First-principles data

DFT (r2SCAN) run on NiRh (P-6m2) finished: E_f = 0.05 eV atom⁻¹
r²SCAN+rVV10 run on gamma-MgAgSb finished: D_calc = 5.79 g cm⁻³, decomposition energy (negative if stable) = 48 meV/atom, E_coh per atom = 2.82 eV atom⁻¹
DFT (r2SCAN) run on LiCaAlF6 (P312) finished: atomic volume = 11.5 A^3/atom [measured: LiCaAlF6 (P-31c): volume 11.63 Å³/atom (diffraction)]
r²SCAN+rVV10 run on SrInAlSe4 (Ama2) finished: D_calc = 4.66 g cm⁻³, E_coh per atom = 4.06 eV atom⁻¹
hybrid DFT (HSE06) run on Mg2CoH5 (P4/nmm) finished: calculated VBM–CBM gap = 1.32 eV [measured: band gap 2.0 eV (empty Mg p-states to valence band edge, X-ray absorption and emission)]
PBE+U run on LiV2F6 (P4_2nm) finished: E_f = -3.18 eV atom⁻¹
r²SCAN+U+rVV10 run on Na2MnF5 (P-1) finished: atomic volume = 13.8 A^3/atom
DFT (r2SCAN) run on Ti5W3B4N4 (Amm2) finished: atomic volume = 10.0 A^3/atom
r²SCANh run on Lu2S3 (R-3c) finished: atomic volume = 23.7 A^3/atom
r²SCAN+rVV10 run on emplectite BiCuS2 finished: atomic volume = 21.6 A^3/atom [measured: volume 21.85 Å³/atom (diffraction)]
r²SCAN+D4 run on BiTeI (P3m1) finished: D_calc = 6.57 g cm⁻³, decomposition energy (negative if stable) = -31 meV/atom [measured: density 6.91 g/cm³ (experimental density)]
r²SCAN+U run on Cs2MnBr6 (Fm-3m) finished: largest atom-resolved magnetic moment = 3.58 Bohr magnetons, J_s = 0.00 T, energy change from FM to the most stable non-FM ordering = -3 meV per magnetic atom
DFT (r2SCAN) run on MnBO3 (C2/c) finished: largest atom-resolved magnetic moment = 3.27 Bohr magnetons, J_s = 0.00 T, energy change from FM to the most stable non-FM ordering = -5 meV per magnetic atom
DFT (r2SCAN) run on LiMgF3 (Imm2) finished: atomic volume = 10.3 A^3/atom
hybrid DFT (HSE06) run on cubic double perovskite Ba2ScOsO6 finished: J_s = 0.00 T
DFT (r2SCAN) run on BeThO3 (R3m) finished: D_calc = 8.41 g cm⁻³, E_coh per atom = 6.94 eV atom⁻¹
PBE0 run on tetragonal YOF finished: E_f = -4.05 eV atom⁻¹ [measured: YOF (R-3m): formation enthalpy -1235 kJ/mol (powder, 298 K, oxide melt drop solution calorimetry)]
DFT (r2SCAN) run on Na9W2N7 (R3) finished: net magnetic moment μ = 0.00 μB per atom
DFT (r2SCAN) run on NaSc(CO3)2 (R-3), no spin finished: bulk modulus K = 62 GPa
DFT (PBE) run on CaCo2 (Fd-3m) finished: atomic volume = 15.7 A^3/atom
DFT (r2SCAN) run on Tm3In (Pm-3m) finished: D_calc = 9.57 g cm⁻³, decomposition energy (negative if stable) = 22 meV/atom, DOS at the Fermi level = 0.87 per eV per atom
r²SCAN+U run on LiFe2O3 (Cc) finished: D_calc = 4.21 g cm⁻³, decomposition energy (negative if stable) = 27 meV/atom
r²SCAN+rVV10 run on CsCd4As3 (R-3m) finished: D_calc = 6.05 g cm⁻³, E_coh per atom = 2.25 eV atom⁻¹, DOS at the Fermi level = 0.013 per eV per atom
DFT (PBE) run on Ta2WB2 (Cmmm) finished: E_f = -0.65 eV atom⁻¹